Computed values

| compound | space group | system | theory | remark | result | experiment |
|---|---|---|---|---|---|---|
| TaLiO₃ | No. 62 | - | r2SCAN | - | theoretical bandgap energy 3.18 eV | TaLiO3 (R3c): band gap 4.7 eV |
| PtLa₂CaO₆(100) surface | No. 14 | - | r²SCAN+rVV10 | may be polar | surface formation energy 1.65 J/m^2 | - |
| B₄C | No. 8 | - | r2SCAN | - | cell volume per atom 7.2 Å^3/atom | - |
| Al₃Ga₃Nb₂(113) surface | No. 115 | - | r2SCAN | - | surface formation energy 1.78 J/m^2 | - |
| AcSiSe₃ | No. 14 | - | r²SCAN+rVV10 | - | formation energy from the elements -1.51 eV atom⁻¹ | - |
| La₂NF | No. 166 | - | r2SCAN | - | bulk modulus B 90 GPa | - |
| double perovskite ScNaCs₂Cl₆(111) surface | No. 225 | - | band alignment (HSE06, as a correction to r²SCAN+rVV10) | about 0.6 eV more on a face of like energy | minimum HSE06 band-edge margin of the lowest-energy surface for straddling the water redox potentials at neutral pH 1.45 eV | - |
| Cu2ZnGeTe2S2 | C2 | - | r2SCAN | - | ε∞ (r2SCAN) 11.83 | - |
| NiZnGe₂O₆(221̄) surface | No. 15 | - | r2SCAN | - | surface formation energy 1.09 J/m^2 | - |
| layered CoLiO₂ | - | - | r2SCAN | - | cell volume per atom 7.9 Å^3/atom | volume 8.06 Å³/atom (diffraction) |
| Bi₂InSr(101) surface | No. 129 | - | RPBE | on (101), C next to Sr, O to In and Sr | RPBE dissociative adsorption energy of CO₂ (adjacent fragments) 0.55 eV | - |
| Bi₂TeS₅ | No. 63 | scheme: MBD-FI, parts: layers | HSE06+TS (on r²SCAN+rVV10's structures, with its gain from restacking) | - | exfoliation energy from HSE06 with the Tkatchenko–Scheffler correction 21.4 meV Å⁻² | - |
| Rb2PaF7 | C2/c | - | r2SCAN | - | magnetic moment per atom 0.00 μB/atom | - |
| Hf₅Si₃N | No. 193 | F interstitial defect | r2SCAN | with one N atom pushed out of its site | relaxation volume of one F interstitial 8.4 Å^3 | - |
| MnCa₂F₆(100) surface | No. 136 | - | r²SCAN+U | - | surface formation energy 0.65 J/m^2 | - |
| Al₃Fe(101) surface | No. 136 | nonmagnetic calculation | r²SCAN+rVV10 | may be polar | surface formation energy 2.21 J/m^2 | - |
| SnHg₃Ca | No. 107 | - | r2SCAN | - | magnetic moment per atom 0.00 μB/atom | - |
| zircon-type YAsO4 | I41/amd | - | an optimally tuned hybrid (PBE-based, with a spin-orbit correction) | - | theoretical difference between the minimum direct gap and the fundamental gap with the optimally tuned hybrid functional 0.00 eV | - |
| GaNbHfC | No. 186 | - | r2SCAN | - | cell volume per atom 15.2 Å^3/atom | - |
| Ni₃Hf | No. 166 | - | r²SCAN+rVV10 | - | bulk modulus B 207 GPa | - |
| AlCo₅Ca₂₄O₃₆ | No. 147 | - | r²SCAN+U | - | formation energy from the elements -2.74 eV atom⁻¹ | - |
| Al₄₇AgSc₁₆ | No. 139 | - | r2SCAN | - | shear elastic modulus 81 GPa; Young's modulus E 190 GPa | - |
| MnFeB | Ima2 | - | r2SCAN | - | largest site-resolved magnetic moment 2.57 μB; magnetic polarization J 1.99 T; abs((N_↑ − N_↓)/(N_↑ + N_↓)) at EF 6 %; ferromagnetic stabilization energy relative to the lowest competing magnetic order 86 meV per magnetic atom | - |
| GaNi₃Nd₄(001) surface | No. 25 | - | RPBE | - | N adsorption energy (RPBE) -0.90 eV | - |
| Be₁₅CdTe₈S₈ | No. 5 | - | r²SCANh | - | cell volume per atom 18.8 Å^3/atom | - |
| cinnabar (HgS) | - | Na interstitial defect | r²SCAN+rVV10, against HSE06's band edges | - | defect donor level below the conduction band edge 0.30 eV; acceptor charge transition level referenced to the VBM 1.92 eV; min(ET − EV, EC − ET) for the deepest defect level 0.30 eV | - |
| ZrSe2 | R-3m | - | r²SCAN+rVV10 | - | formation energy from the elements -1.54 eV atom⁻¹ | - |
| NaTa3O8 | Ibam | neutral O vacancy | r2SCAN | - | vacancy-induced change in total magnetic moment 0.00 μB | - |
| Ga₁₉Rh₆ | No. 12 | - | r2SCAN | - | formation energy from the elements -0.39 eV atom⁻¹ | - |
| monoclinic FeGe | - | - | r2SCAN | - | formation energy from the elements 0.03 eV atom⁻¹ | - |
| PdSrF₄ | No. 140 | - | PBEsol | - | bulk modulus B 71 GPa | - |
| CaLi₂GeSe₄ | No. 121 | neutral Se-site vacancy | r2SCAN | - | vacancy-induced change in total magnetic moment 0.00 μB | - |